First-principles data

compound	space group	functional	result	expt.
IrPdGe	P-62m	SevenNet-l3i5 (machine-learned potential)	minimum optical phonon frequency ω_min at the Γ point (imaginary modes negative) 59.29 cm-1	-
LuCoH6	R-3m	GGA-PBEsol	static k value 45	-
hcp In	-	SCAN	N(E) within ~0.2 eV of EF 0.432 states/eV per atom; ⟨vF⟩ 15.11 10⁵ m/s	-
alpha-V₂O₅	-	PET-MAD-S 1.6 (machine-learned potential)	volume 13 Å^3/atom	volume = 12.91 Å³/atom (diffraction)